Compound; Symmetry; System; Theory; Remark; Result; observed
cubic Ta3W5; Im-3m; -; GGA-PBEsol; -; intrinsic resistivity at 300 K 3.7 μΩ-cm; -
hexagonal HfNiC; P-62m; -; SevenNet-l3i5 (machine-learned potential); -; "c44 110.3 GPa; ν (Hill average) 0.396; v_L (polycrystal) 5.364 km/s; transverse acoustic velocity v_T in polycrystalline form 2.227 km/s; Debye temperature (elastic) 333.6 K"; -
trigonal KPdO6Br; P312; -; SevenNet-0+D3(BJ) (machine-learned potential); -; "Hill shear modulus 23.06 GPa; Young's modulus (Voigt–Reuss–Hill average) 59.88 GPa; c11 133.5 GPa; c12 73.18 GPa; c13 18.79 GPa; c33 46.28 GPa"; -
orthorhombic ordered Hf0.5Zr0.5Ga; Amm2; -; WC; -; "electronic DOS in a window of about ±0.2 eV centered on the Fermi energy 0.568 states/eV per atom; average Fermi velocity 4.339 10⁵ m/s"; -
orthorhombic NaAlH4; Cmcm; -; MS1; -; theoretical band gap 5.54 eV; -
tetragonal B4CO4; I-4; pressure: 2.5 GPa; PET-OMAD-S (machine-learned potential); -; atomic volume 6.6 Å^3/atom; -
trigonal Rh2In3; P-3m1; pressure: 8 GPa; r²SCAN; without LO-TO splitting; ω_max(Γ) 220 cm⁻¹; -
orthorhombic Pb6S2TeSe3; Amm2; -; GGA-PBEsol; -; formation energy -0.49 eV/atom; -
orthorhombic tridymite (SiO2); C2221; -0.5% biaxial strain parallel to (001); Tersoff (force field); -; atomic volume 15.6 Å^3/atom; unstrained SiO2 (C2221): volume = 15.08 Å³/atom (diffraction)
orthorhombic Co4Pt; Immm; constrained to the Co4Ni lattice; DFT-LDA; -; total magnetic moment per atom 1.29 μB/atom; -
cubic CuHf3N4; Pm-3m; -; BEEF-vdW; -; min. optical phonon freq. at Γ (imag. as negative) 79.90 cm⁻¹; -
tetragonal NaCdPO4; I-4; +1.5% biaxial strain parallel to (100); GGA-PBEsol; -; theoretical lowest direct bandgap 3.614 eV; -
hexagonal TiCoSi; P-62m; -; SCAN+rVV10; -; atomic volume 12.6 Å^3/atom; -
rhombohedral HgSc4Sb4S; R3m; -; GGA-PBEsol; -; theoretical lowest direct bandgap 0.587 eV; -
trigonal CdAsP; P3m1; -; vdW-DF3-opt2; -; formation energy 0.12 eV/atom; -
hexagonal CrP2; P63/mmc; -; PET-OMat-S (machine-learned potential); -; "Hill shear modulus 70.12 GPa; Young's modulus (Voigt–Reuss–Hill average) 177.7 GPa; c11 153.9 GPa; c12 82.69 GPa; c13 88.95 GPa; c33 414.0 GPa"; -